Computed values

Crystal & Space group & System & Theory & Remark & Result & experiment \\
\hline
TaNb2Ag6 & R-3m & - & hybrid DFT (HSE06) & - & calculated electronic band gap 0.0 eV & - \\
RuBi2O6 & C2/m & Ge incorporated on the Bi sublattice (8-fold site), substitution level 1/8 & BEEF-vdW & - & DOS near EF (about ±0.4 eV) 0.345 states/eV per atom & - \\
YScZn6 & P4/mmm & neutral Zn vacancy (next to 2 Sc, 4 Y and 8 Zn), 32-atom host supercell, chemical potentials taken from the elemental phases & optPBE-vdW & doubtful: it includes the strain energy of another functional's geometry & defect formation enthalpy ΔHf 1.5 eV & - \\
Be8Hf3Zr & Fmmm & - & OFR2 & - & DOS near EF (about ±0.4 eV) 0.588 states/eV per atom & - \\
wurtzite magnesium selenide & P63mc & Ge incorporated on the Se sublattice, substitution level 1/24 & DFT-PBEsol & - & cell spin magnetic moment 2 μ_B; maximum local spin moment 0.668 μ_B & - \\
ZrTiSi4 & Pmma & - & DFT (r2SCAN) & - & DOS near EF (about ±0.4 eV) 0.270 states/eV per atom & - \\
Sc8As3PSe4 & R-3m & Cl substituting for Se (site 1 of 2), 1 in 8 & DFT (LDA) & doubtful: it includes the strain energy of another functional's geometry & substitution energy E_sub 0.3 eV & - \\
BaCaZnSe3 & Cmcm & La substituting for Ca, 1 in 6 & MACE-MPA-0 (machine-learned potential) & - & substitution energy E_sub -0.3 eV & - \\
La2Ru2Ga & C2/c & - & hybrid DFT (HSE06) & - & DOS near EF (about ±0.4 eV) 0.383 states/eV per atom & - \\
SrMg2InGe & I4mm & - & PET-OMat-S (machine-learned potential) & - & average volume per atom 26 Å^3/atom & - \\
Cu2CdIn2Se5 & Cm & - & hybrid DFT (HSE06) & doubtful: it includes the strain energy of another functional's geometry & formation energy -0.6 eV atom⁻¹ & - \\
vacancy-ordered double perovskite cesium hexabromotellurate(IV) & - & I incorporated on the Br sublattice, substitution level 1/24 & hybrid DFT (HSE06) & - & substitution energy E_sub 0.4 eV & - \\
MgCd2SnO4 & Amm2 & - & DSH & doubtful: a label or description may not fit the structure that was computed & calculated largest energy gap near the Fermi level 1.542 eV & - \\
Ta4Ga2C & Pbam & (100) facet, film 3.6 angstroms in thickness & hybrid DFT (HSE06) & - & DOS near EF (about ±0.2 eV) 0.816 states/eV per atom & - \\
CuGaCl2I2 & P1 & neutral I vacancy (site 2 of 2), 36 atoms/cell & SCAN+rVV10 & - & cell spin magnetic moment 1 μ_B; maximum local spin moment 0.301 μ_B & - \\
beta-TaNO & P21/c & Zr incorporated on the Ta sublattice, substitution level 1/8 & hybrid DFT (HSE06) & - & calculated largest energy gap near the Fermi level 2.833 eV; calculated E_LUMO − E_HOMO 0.000 eV & undoped TaNO (P21/c): band gap 2.25 eV (powder, optical) \\
Ti4CrAlN2 & P-6m2 & (11-20) surface, 7.3 Å film & hybrid DFT (HSE06) & doubtful: this k-mesh is coarse for a metal & vacuum work function 3.2 eV & - \\
Pd5AgSi & P4/mmm & Au incorporated on the Pd sublattice (12-fold site), substitution level 1/20 & TM & doubtful: it includes the strain energy of another functional's geometry & substitution energy E_sub -0.2 eV & - \\
TaWN & P4/nmm & (100) surface, 9.2 Å film & hybrid DFT (HSE06) & doubtful: it includes the strain energy of another functional's geometry & surface energy σ 3.7 J/m^2 & - \\
Sc2PBi & P63/mmc & Sn incorporated on the Bi sublattice, substitution level 1/8 & r2SCAN+rVV10 & - & DOS near EF (about ±0.4 eV) 0.482 states/eV per atom & - \\
Fe2CoAl & F-43m & (110) surface, 9.9 Å film & DFT-PBEsol & - & mean NN distance 2.396 angstrom; slab thickness d between the centres of the outermost atoms 8.222 angstrom; shortest nearest-neighbor distance 2.368 angstrom & - \\
W3MoSSe7 & Pm & neutral W on the Se site (site 4 of 7), 24 atoms/cell & DD-r2SCANH & doubtful: the moment doesn't fit the electron count, so bands are partly filled on this k-mesh & calculated largest energy gap near the Fermi level 0.502 eV; calculated E_LUMO − E_HOMO 0.000 eV; cell spin magnetic moment 1.5 μ_B; maximum local spin moment 1.040 μ_B & - \\
Cd2HgS3 & P1 & Bi incorporated on the Hg sublattice, substitution level 1/6 & DFT (r2SCAN) & - & calculated largest energy gap near the Fermi level 1.222 eV; calculated E_LUMO − E_HOMO 0.000 eV & - \\
Ta3Mo8 & C2/m & (110) facet, film 8.3 angstroms in thickness & hybrid DFT (HSE06) & - & calculated electronic band gap 0.0 eV & - \\